Calculated properties

1. Ta4TiV3Fe4 [P2/m]: vdW-DF2 average volume per atom 14.8 Å^3/atom
2. Ir₂Al₃ [P6₃/mmc, hexagonal], at 6 GPa: GGA-PBEsol average volume per atom 15.8 Å^3/atom
3. C₉H₅N [P1̄, triclinic], (001)-plane biaxial strain: +1.5%: r²SCAN+rVV10 average volume per atom 10.9 Å^3/atom [observed: unstrained C9H5N (P-1): volume 11.57 Å³/atom (173 K, diffraction)]
4. YAlCO [R3̄m, rhombohedral]: SCAN+rVV10 average volume per atom 13.3 Å^3/atom
5. VBSe [R-3m]: rVV10 average volume per atom 13.6 Å^3/atom
6. SnGeO₄ [I4₁/amd, tetragonal]: rigid-ion Morse (force field) average volume per atom 11.7 Å^3/atom
7. Sr₂ZrNbO₆ [Fm3̄m, cubic]: MACE-MPA-0 (machine-learned potential) average volume per atom 14.1 Å^3/atom
8. AlCuSSe [C2/m, monoclinic]: r2SCAN meta-GGA average volume per atom 18.2 Å^3/atom
9. wolframite nickel tungsten oxide: HSE06 hybrid DFT average volume per atom 10.7 Å^3/atom [observed: volume 10.65 Å³/atom (diffraction)]
10. RbRhS₂ [R3m, rhombohedral]: HSEsol+SOC average volume per atom 20.3 Å^3/atom
11. PtCoNi₄ [Pmmm, orthorhombic]: GGA-PBEsol average volume per atom 11.3 Å^3/atom
12. MgPbSSe [R3m], +2.4% uniaxial strain along [0001]: GGA-PBEsol average volume per atom 23.1 Å^3/atom
13. copper(I) tetracyanoborate [P4̄3m, cubic], (110)-plane biaxial strain: -2%: GGA-PBEsol average volume per atom 15.3 Å^3/atom
14. Hg3Zn3Se4Te2 [Cm], -1.6% biaxial strain in the (100) plane: PET-MAD-S 1.6+D3(BJ) (machine-learned potential) average volume per atom 27.1 Å^3/atom
15. Ag₂GeSiTe₄ [C2, monoclinic]: r2SCAN meta-GGA average volume per atom 32.3 Å^3/atom
16. Sc₈SnP₆ [R3̄, rhombohedral], at 1.5 GPa: HSE06 hybrid DFT average volume per atom 21.2 Å^3/atom